We ran GGA-PBE on Sc₂Hf₅O₁₃ (#1) and found that its volume is 11.6 Å³ per atom.
When NaMgAlF₆ (#146) is calculated with r²SCAN, the volume is 11.5 Å³ per atom.
When PdPtAu₂ (#166) is calculated with r²SCAN, the volume is 16.2 Å³ per atom.
We ran r²SCAN on Mn₃Fe (#123) and found that its volume is 13.1 Å³ per atom.
When Li₃BaMg (#5) is calculated with r²SCAN, the volume is 30.3 Å³ per atom.
When CsNaCu6S4 (Cmcm) is calculated with r²SCAN, the volume is 18.0 Å³ per atom.
We ran r²SCAN+rVV10 on Na4LiTe3 (I4/mcm) and found that its volume is 26.2 Å³ per atom.
We ran r²SCAN+rVV10 on Te2Cl (C2/m) and found that its volume is 32.5 Å³ per atom.
We ran r²SCAN on CsCoCrCl₆ (#216) and found that its volume is 25.4 Å³ per atom.
We ran r²SCAN on Na3Sc2(BO3)3 (R-3c) and found that its volume is 12.5 Å³ per atom. Measurements on it find a volume of 12.53 Å³/atom (293 K, diffraction).
When CrMoO(PO₄) (#15) is calculated with r²SCAN+rVV10, the volume is 11.7 Å³ per atom.
When CrNiB (#62) (no spin) is calculated with r²SCAN, the volume is 8.9 Å³ per atom.
When Ca4Be5B2N8 (Cm) (no spin) is calculated with GGA-PBE, the volume is 10.9 Å³ per atom.
We ran PBE+D3 on (C₃N₃Cl₃)(Cl₂)₂ (#8) and found that its volume is 20.9 Å³ per atom.
When ScV₂B₂O (#65) is calculated with GGA-PBE, the volume is 10.0 Å³ per atom.
We ran r²SCAN on LiCuO₂ (#166) and found that its volume is 8.6 Å³ per atom.
When Cu3Mg2V2O10 (P-3m1) is calculated with r²SCAN, the volume is 17.4 Å³ per atom.
We ran r²SCAN on CsCo₄GaSe₆ (#22) and found that its volume is 31.6 Å³ per atom.
When LaGdSc2O6 (Pmn21) is calculated with GGA-PBE, the volume is 13.2 Å³ per atom.
When Sr2InSbO6 (P21/c) is calculated with GGA-PBE, the volume is 13.9 Å³ per atom.
When Ca₇Mg₆ (#191) is calculated with r²SCAN, the volume is 33.1 Å³ per atom.
When Mn₂Tl₁₅S₃ (#166) is calculated with r²SCAN+rVV10, the volume is 26.6 Å³ per atom.
When Pb₂VMoO₆ (#14) is calculated with r²SCAN+U, the volume is 12.4 Å³ per atom.
When Ba₂H₃PO₄(HPO₃)₂ (#1) (no spin) is calculated with r²SCAN, the volume is 13.4 Å³ per atom.
When CsAlF₄ (#123) is calculated with r²SCAN, the volume is 15.0 Å³ per atom. Experiment gives CsAlF4 (P-62m) a volume of 16.12 Å³/atom (diffraction).
When V₄O₉F₂ (#107) is calculated with r²SCAN+U, the volume is 16.2 Å³ per atom.
When LiMnSbO₄ (#129) is calculated with r²SCAN+U, the volume is 11.7 Å³ per atom.
When Tl₄TiO₄ (#8) is calculated with HSE, the volume is 20.4 Å³ per atom.
When Rb₂Ac₂SeS₃ (#156) is calculated with r²SCAN+rVV10, the volume is 33.3 Å³ per atom.
When Sr₂Bi₂Te₅ (#164) is calculated with r²SCAN+rVV10, the volume is 36.0 Å³ per atom.
We ran r²SCAN on CaO₂ (#71) and found that its volume is 12.7 Å³ per atom.
We ran DFT-LDA on ZrFeAs (#189) and found that its volume is 14.4 Å³ per atom.